Compound  Space group  Case  Functional  Remark  Result  experiment
TaIrSi  Pnma  Ga_{Si} center, doped with 12.5% gallium  r2SCAN  -  unit-cell parameter a 6.409 Å; unit cell dimension b 3.802 Å; length of lattice vector c 7.298 Å; average distance from the dopant site to its 9 nearest neighbors 2.617 Å; relative change in mean atomic volume 0.667 %  -
ordered Na0.5Li0.5Ta0.5Nb0.5O3  R3  -  LDA  -  electron band mass 1.24 m_0  -
GeSiO4  P21/c  (001) surface, 7.0 Å film  HSE06@PBE  -  electron affinity 3.69 eV  -
tetragonal YOCl  -  (1 0 0) surface, film thickness 7.8 Å  LDA  doubtful: it includes the strain energy of another functional's geometry  surface energy per unit area 1.02 J/m2  -
In2GaSb3  P3m1  (11-20) surface, film thickness 4.5 Å  RPBE+D3  -  IP 4.54 eV  -
CrSiTe3  R-3  nanosheet, 1-layer slab  LDA  -  calculated band gap 0.38 eV  bulk CrSiTe3 (layered rhombohedral R-3): band gap = 0.4 eV (single crystal, 300 K, UV-visible absorption)
Ba2SrZrSn2O9  P3m1  -  PBE  doubtful  harmonic average of the effective mass of holes over crystal directions 1.141 m_0  -
monoclinic ZrO2  -  (0 1 0) surface, film thickness 7.8 Å  PBEsol  -  surface energy per unit area 2.46 J/m2  ZrO2 (monoclinic, P21/c): mean surface energy = 3.4 J/m² (surface enthalpy, anhydrous surface, averaged over facets, calorimetry on nanoparticles)
MgSn3O4  Pmm2  nanosheet, 1-layer slab  HSE06  doubtful  electron affinity 2.40 eV  -
ordered Mo0.75W0.25Si2  Immm  -  PBEsol  -  lowest ω_opt(Γ) (< 0 if imaginary) 177.9 cm-1  -
ordered W0.5Mo0.5S1.5Se0.5  Cm  -  LDA  -  harmonic average of the effective mass of holes over crystal directions 0.742 m_0  -
SiO2  I41/amd  N_{O} center, doped with 25% nitrogen  PBEsol  -  total spin magnetic moment of the cell 1 μB; maximum site-projected spin moment 0.394 μB  -